Calculated properties

formula; symmetry; case; method; remark; magnetic moment [μB per atom]; measured
NaRuF6; R-3, rhombohedral; -0.5% biaxial strain in the (0001) plane; LDA; -; 0.38; -
MnAu5; Cmmm, orthorhombic; -; LDA; -; 0.71; -
Zn5NiO6; C2/m, monoclinic; -; AM05; -; 0.17; -
HfAl2Mn3; P4/mmm; -; rMS-RPBEl; -; 1.42; -
Hf3VC2N2; P4mm, tetragonal; -; BEEF-vdW; doubtful: the cell isn't fully relaxed; 0.17; -
FeCoNi; I4mm; -; r²SCAN; -; 1.82; Fe0.3333Co0.3333Ni0.3333 (alloy, Fm-3m): saturation moment per atom 1.7 μB (5 K, SQUID magnetometry)
Zr2VFe3; R-3m, rhombohedral; -; GGA-PBEsol; -; 0.31; -
Ni3Ag; Pmm2, orthorhombic; -; HISS; doubtful: the cell isn't fully relaxed; 0.76; -
W3CrSi2C6; P3m1; -; PBEsol+SOC; -; 0.17; -
Sc2Co3Pt; R-3m, rhombohedral; -; PBEsol+SOC; -; 0.49; -
EuRhSi; P4/nmm, tetragonal; -; HSE; doubtful: it relaxed to a cell whose proportions differ from the given one's by over 8%; 2.46; -
MnInAl; Pmmm, orthorhombic; -; GGA-PBEsol; -; 0.00; -
MnS; Cmc2_1, orthorhombic; on the lattice of MnSe; HSE; -; 0.00; -
Mo3Rh2Co; P-6m2; at 8 GPa; SCAN; -; 0.13; -
V2TiS5Te; P3m1, trigonal; -; HSE06+D3(BJ); -; 0.23; -
CsFeF6; R-3m; on the lattice of CsOsF6; WC; -; 0.38; -
FePdPt2; P4/mmm; -0.75% uniaxial strain along [110]; LDA+SOC; -; 1.01; -
CuCrO2; Cmcm, orthorhombic; -; optB86b-vdW+U+SOC; -; 0.00; -
FeRhF6; R-3; -; HSE; -; 0.62; -
Hf5FeS6; P-31m; -; AM05; not the ground state; 0.30; -
ordered MnRu2Al1.5In1.5; I4/mmm, tetragonal; -; r2SCAN+rVV10; -; 0.62; -
L12 Ni3Co; Pm-3m, cubic; -; r²SCAN; -; 1.03; Ni3Co (Fm-3m): saturation moment per atom 0.9 μB (extrapolated to 0 K and infinite field, magnetic induction)
Re2SSeTe2; R3m; -; rVV10; -; 0.22; -
CaFeOS; P2_1, monoclinic; +2.4% biaxial strain in the (100) plane; PBEsol+SOC; -; 0.00; -
L21 TaCo2Ga; -; -2.4% biaxial strain in the (001) plane; GGA-PBEsol; -; 0.40; -
VPd6In; P4/mmm, tetragonal; -; HSE; -; 0.13; -
BaTiMnP2O; Pmmm, orthorhombic; on the lattice of BaTiMnAs2O; GGA-PBEsol; -; 0.48; -
L10 MnAl; -; +1% uniaxial strain along [100]; r2SCAN+SOC; -; 1.35; -
CaMnF6; R-3, rhombohedral; -4.5% uniaxial strain along [0001]; PBEsol+SOC; -; 0.37; -
B2 NiMn; Pm-3m, cubic; +3% uniaxial strain along [111]; HISS; -; 2.50; -
Mn3FeRh2; P4/mmm, tetragonal; -; GGA-PBEsol; -; 1.84; -
Tl2MnSnSe4; I-42m, tetragonal; on the lattice of Tl2MnSnTe4; r2SCAN+rVV10; -; 0.00; -